DFT results

formula & space group & case & measured & method & remark & result \\
\hline
zinc-blende GaP & F-43m & Te on P's site next to a vacancy of Ga & - & HSE06 & - & total magnetic moment in charge state -1 1 Bohr magnetons; total magnetic moment in charge state -2 0 Bohr magnetons \\
CrSbS3 & P21/m & - & - & r2SCAN+rVV10 & - & cell volume per atom 21.2 Å³/atom \\
Hf3Pd4P3 & Pnma & (101) surface, ending in Pd (out of PdP) over Hf, Pd, P (out of PdP) and PdP & - & r2SCAN & - & outward relaxation of surface Pd atoms relative to the slab center -0.35 Å \\
cubic SrTiO3 & Pm-3m & Ru on Sr's site & - & DD-RSH-CAM & further charges may be stable; The perfect crystal gains by a distortion that a defect or a carrier set off in the larger supercell, so it is probably unstable at 0 K, and these numbers are for the undistorted form & 0–0 transition energy for electron capture starting from charge state +2 2.30 eV; Franck-Condon shift d$_{FC}$ for capture of an electron by a center of charge +2 1.02 eV; ⟨ħω⟩ (e⁻ capture, initial q = +2) 74 meV; configuration-coordinate crossing-point barrier for electron capture by the +2 charge state 0.40 eV; emission peak energy for radiative electron capture in charge state +2 1.28 eV; PL band width W(300 K) for electron capture by the +2 state 0.69 eV \\
Mn$_{2}$CoGa & #44 & (011) facet, outermost layer a half layer of Mn, subsurface Ga & - & r2SCAN & - & E$_{vac}$ − E$_{F}$ 4.02 eV \\
diamond-cubic Ge & Fd-3m & Ga on Ge's site next to S on Ge's site & - & HSE06 & - & binding energy (E$_{F}$ at the VBM, positive if bound) 1.04 eV; binding energy (E$_{F}$ at midgap, positive if bound) 0.96 eV; binding energy (E$_{F}$ at the CBM, positive if bound) 0.56 eV; binding energy (neutral defects, positive if bound) 1.22 eV \\
monoclinic Ga$_{2}$O$_{3}$ & - & Ag$_\text{i}$ & - & DD-RSH-CAM & further charges may be stable & 0–0 transition energy for electron capture starting from charge state +2 3.90 eV; Franck-Condon shift d$_{FC}$ for capture of an electron by a center of charge +2 0.98 eV; emission peak energy for radiative electron capture in charge state +2 2.93 eV; PL band width W(300 K) for electron capture by the +2 state 0.66 eV \\
rhombohedral Sb$_{2}$Te$_{3}$ & #166 & excess electron self-trapped as a small polaron & - & r2SCAN+rVV10 & no self-trapped carrier was found & trapping energy E$_{trap}$ 0.00 eV \\
inverse Heusler Fe$_{2}$CoGe & - & (100) facet, outermost layer a half layer of FeGe, subsurface FeCo & - & r2SCAN & - & outward relaxation of surface Fe atoms relative to the slab center -0.12 Å; outward relaxation of surface Ge atoms relative to the slab center -0.06 Å \\
La$_{2}$Cu$_{2}$O$_{2}$TeS & #99 & Mg$_\text{Cu}$ & - & r2SCAN with HSE06 band edges & further charges may be stable & ZPL position for hole capture by a center of charge -1 1.86 eV; reorganization energy for hole capture by the q = -1 defect 0.72 eV; mean phonon energy ħω for hole capture at q = -1 22 meV; lower-bound estimate of the Huang–Rhys parameter S for hole trapping in charge state -1 32.4; classical barrier for nonradiative hole capture in charge state -1 0.45 eV; peak photon energy emitted if hole capture by the -1 charge state is radiative 1.14 eV \\
2H-WSe$_{2}$ & - & N$_\text{Se}$–Nb$_\text{W}$ & - & r2SCAN & - & (-/0) thermodynamic transition level above the valence band edge 0.26 eV; (2-/-) thermodynamic transition level above the valence band edge 0.68 eV \\
low quartz (SiO$_{2}$) & - & Al$_\text{Si}$–F$_\text{i}$ & - & PBE0 & Al_Si–F_i can rearrange into a lower defect & (2-/-) thermodynamic transition level above the valence band edge 3.93 eV \\
double perovskite Ba$_{2}$HoRuO$_{6}$ & - & (111) facet, outermost layer a half layer of Ho, subsurface BaO$_{3}$, from the bulk band edges & - & r2SCAN & 4f levels left out & electron affinity 1.54 eV \\
ScAlCO & #186 & Zr$_\text{Sc}$ & - & r2SCAN with HSE06 band edges & - & ZPL position for hole capture by a center of charge 0 1.81 eV; reorganization energy for hole capture by the q = 0 defect 0.24 eV; peak photon energy emitted if hole capture by the 0 charge state is radiative 1.57 eV; PL FWHM (300 K, hole capture, initial charge 0) 0.26 eV \\
Cu$_{6}$Zn$_{3}$Sn$_{3}$Se$_{4}$S$_{8}$ & #8 & H$_\text{i}$, Δμ at the growth limit of lowest defect ΔH$_{f}$ & - & r2SCAN with HSE06 band edges & - & defect formation energy at mid-gap 1.44 eV \\
NbW$_{5}$Mo$_{4}$ & #123 & pair of Nb_W and W_Nb antisite defects, charge: 0 & - & r2SCAN & - & formation energy of a pair of neighbouring anti-site defects -0.33 eV \\
CaV$_{2}$O$_{4}$ & #11 & - & CaV2O4 (Pnma): volume = 10.54 Å³/atom (diffraction) & r2SCAN+U & - & cell volume per atom 12.0 Å³/atom \\
ThCr2Si2-type BaCo2As2 & I4/mmm & (001) surface, ending in half a plane of Ba over As & - & r2SCAN & - & E$_{vac}$ − E$_{F}$ 1.55 eV \\
K2NiF4-type Ca$_{2}$SiO$_{4}$ & #139 & La$_\text{Ca}$, Δμ at the growth limit of lowest defect ΔH$_{f}$ & - & r2SCAN with HSE06 band edges & further charges may be stable & defect formation energy at mid-gap 0.13 eV \\
CuGaTe$_{2}$ & #160 & (10-11) facet, outermost layer Te, subsurface Ga and, on the other side, outermost layer Cu, subsurface Te & - & r2SCAN+rVV10 & - & average surface energy of the two slab faces 0.55 J/m^2; average isotropic surface stress (positive = tensile) 0.7 N/m \\
ordered In$_{0.25}$Ga$_{1.75}$O$_{3}$ & #2 & Ga$_\text{i}$ & - & r2SCAN with HSE06 band edges & further charges may be stable & ZPL position for hole capture by a center of charge +1 3.31 eV; reorganization energy for hole capture by the q = +1 defect 1.37 eV; mean phonon energy ħω for hole capture at q = +1 48 meV; classical barrier for nonradiative hole capture in charge state +1 0.69 eV; peak photon energy emitted if hole capture by the +1 charge state is radiative 1.94 eV; PL FWHM (300 K, hole capture, initial charge +1) 0.71 eV \\
Sr$_{2}$Ti$_{3}$O$_{8}$ & #12 & N$_\text{O}$, Wyck. 4i, x/a = 0.09, y/b = 0, z/c = 0.4 & - & r2SCAN with HSE06 band edges & - & unpaired-spin count for q = +3 0.00; unpaired-spin count for q = +2 1; unpaired-spin count for q = +1 0.00; unpaired-spin count for q = -1 0.00 \\
FeIn$_{3}$Ti$_{2}$O$_{10}$ & #4 & (101) facet, outermost layer O, subsurface 2 O, from the bulk band edges & - & r2SCAN+U & - & electron affinity 4.25 eV \\
CuAlTeS & #9 & (11-1) facet, outermost layer Cu, subsurface S and Cu, from the bulk band edges & - & r2SCAN & - & electron affinity 3.33 eV \\
SrCaZnP$_{2}$ & #36 & H$_\text{i}$, Δμ at the growth limit of lowest defect ΔH$_{f}$ & - & r2SCAN with HSE06 band edges & - & defect formation energy at mid-gap 1.14 eV \\
Sr2GaTaO6 & I4/m & O vacancy, site 4e at 0 0 0.25, in the growth that favours it most & - & r2SCAN with HSE06 band edges & further charges may be stable & ΔE$_{f}$(q = +2) with the Fermi energy at the VBM -4.80 eV; ΔE$_{f}$(q = +1) with the Fermi energy at the VBM -1.31 eV; ΔE$_{f}$(q = 0) with the Fermi energy at the VBM 2.14 eV; ΔE$_{f}$(q = -1) with the Fermi energy at the VBM 7.01 eV; ΔE$_{f}$(q = -2) with the Fermi energy at the VBM 12.05 eV \\
α-Al$_{2}$O$_{3}$ & - & F$_\text{O}$–Hf$_\text{Al}$ & - & HSE06 & some electrons of F_O–Hf_Al(-4) may be the host's own; some electrons of Hf_Al(-2) may be the host's own & binding energy ((F$_\text{O}$–Hf$_\text{Al}$)[4-] formed from F$_\text{O}$[-] + Hf$_\text{Al}$[2-] + e⁻, positive if bound) 2.85 eV \\
BN & #216 & Be$_\text{B}$–Vac$_\text{B}$ & - & HSE06 & Be_B–v_B can rearrange into a lower defect; shallow levels aren't counted & highest stable q 0 e \\
LiBeN & #14 & Cu$_\text{Be}$ & - & r2SCAN with HSE06 band edges & - & unpaired-spin count for q = 0 1; unpaired-spin count for q = -1 0.00 \\
CuAl0.75Ga0.25S2 & I-42d & random alloy & - & r2SCAN & - & mean nearest-neighbor Al–S bond distance 2.27 Å; mean nearest-neighbor Ga–S bond distance 2.29 Å \\
Ba$_{2}$SrWO$_{6}$ & #148 & (0001) facet, outermost layer a half layer of Sr, subsurface Ba, from the bulk band edges & - & r2SCAN & - & IP 3.42 eV \\
elpasolite Cs2NaBiF6 & Fm-3m & (100) surface, ending in half a plane of Cs2F2 over NaBiF4, from the bulk band edges & - & HSE06 & - & IP 6.09 eV \\